Simulation summary

formula, space group, system, theory, result, measured
palladium hydride, No. 225, -, DFT (PBE), shear modulus 37 GPa; Young's modulus 105 GPa, -
CsCoO2, No. 63, -, r2SCAN meta-GGA, volume 22 Å³ per atom, -
YRe2, No. 166, -, r2SCAN meta-GGA, calculated band gap 0.0 eV, "YRe2 (C14, P63/mmc): band gap = 0 eV (a metal, no gap)"
BaCu2ThTe4, No. 12, -, DFT (PBEsol), density 6.90 g/cm³, -
Cs2CuSb, No. 63, -, r2SCAN+rVV10, density 4.80 g/cm³; energy above competing phases 45 meV/atom; cohesive energy 2.54 eV/atom, -
KMn2O4, No. 15, -, r2SCAN+U, formation energy -1.8 eV per atom, -
LiAgB2O4, No. 4, -, r2SCAN+rVV10, bulk modulus 59 GPa, -
LiSrSb, No. 62, -, DFT (PBE), volume 28 Å³ per atom, volume = 27.29 Å³/atom (diffraction)
europium oxyiodide, No. 129, -, r2SCAN meta-GGA, density 6.33 g/cm³; energy above competing phases -77 meV/atom; cohesive energy 4.58 eV/atom; states at Fermi level 0.73 per eV per atom, -
AgAlSnSe4, No. 82, -, HSEsol, volume 26 Å³ per atom, -
Ba7PdZn, No. 12, -, r2SCAN meta-GGA, volume 51 Å³ per atom, -
LiTaWO6, P-421m, -, r2SCAN meta-GGA, density 7.65 g/cm³; energy above competing phases -6 meV/atom; cohesive energy 6.51 eV/atom, -
MnAlAs2, No. 122, -, r2SCAN meta-GGA, density 4.14 g/cm³; energy above competing phases 188 meV/atom; cohesive energy 3.49 eV/atom; states at Fermi level 0.22 per eV per atom, -
AgNiPt2O6, Immm, -, r2SCAN+U, formation energy -0.7 eV per atom, -
LiNiF4, No. 14, element: Li, r2SCAN meta-GGA, energy above rivals once emptied of Li 27 meV per atom, -
NiSeI, No. 156, -, r2SCAN+rVV10, calculated band gap 0.0 eV, -